Calculated properties

At the SevenNet-0 (machine-learned potential) level, LaDyCu2Si2 (P-3m1) shows a cell volume per atom of 19.9 Å³/atom.

According to r2SCAN+D3(BJ), antimony tritelluride (P-3m1) has a cell volume per atom of 33.3 Å³/atom. When Sb2Te3 (R-3m) is measured, the volume is 31.24 Å³/atom (diffraction).

According to MACE-MPA-0 (machine-learned potential), PdAgCuO4 (Imma) (under biaxial strain of +1% in the (001) plane) has a cell volume per atom of 12.5 Å³/atom.

At the rVV10 level, VW3S7Te (P3m1) shows a cell volume per atom of 19.3 Å³/atom.

At the DFT-PBEsol level, orthorhombic beryllium silicon nitride (Pna2_1) shows a cell volume per atom of 8.4 Å³/atom. Measurements on it find a volume of 8.36 Å³/atom (diffraction).

According to rev-vdW-DF2, VPt4S3Se7 (P3m1) has a cell volume per atom of 20.0 Å³/atom.

At the DFT-r2SCAN level, SrRh2O6 (P-31m) shows a cell volume per atom of 13.9 Å³/atom.

According to HSE12s, CaLaMg4Cu4 (P-1) has a cell volume per atom of 22.3 Å³/atom.